Simulation summary

hcp Y [P63/mmc]; DFT-PBEsol; V/N: 31.3 A^3/atom [measured: volume 33.01 Å³/atom (diffraction)]
TaMoN [R3m]; DFT-r2SCAN; ΔE_f: -0.56 eV/atom
defect chalcopyrite ZnGa2Se4; PBE+D4; electron effective mass m*: 0.14 m0
tetragonal ordered Ga0.5Al0.5P [P-4m2, no. 115], (001) biaxial strain, ε = -1%; WC; V/N: 20.4 A^3/atom
tetragonal ordered AlAs0.5Sb0.5 [P-4m2, no. 115], under 1 GPa; DFT-PBEsol (remark: without LO-TO splitting); highest optical phonon frequency at Γ: 360 cm-1
trigonal Pt2Al3 [P-3m1, no. 164], (0001) biaxial strain, ε = -3%; DFT-PBE; DOS near E_F (about ±0.2 eV): 0.166 states/eV per atom
B2 LuAu [Pm-3m, no. 221], (001) biaxial strain, ε = +3%; DFT-PBE; computed bandgap: 0.00 eV [measured: unstrained LuAu (CsCl type, Pm-3m): band gap 0 eV (a metal, no gap)]
rocksalt SrSe, +0.75% [001] uniaxial strain; PET-OMAD-S (machine-learned potential); ΔE vs. the undeformed cell: 0.474 meV atom⁻¹; uniaxial stress (tension positive): 0.677 GPa
tetragonal TiWCN [P4/mmm, no. 123]; DFT-PBE; DOS near E_F (about ±0.2 eV): 0.473 states/eV per atom
tetragonal TiTaSi2 [P4/mmm, no. 123]; MACE-MPA-0 (machine-learned potential); V/N: 14.8 A^3/atom
cubic InB3N4 [P-43m, no. 215]; DFT (LDA); E_mix (ref. BN and InN, both F-43m): 699.9 meV atom⁻¹
cubic ordered YSb0.25P0.75 [Pm-3m, no. 221]; PET-OMAD-S (machine-learned potential); bulk modulus: 90 GPa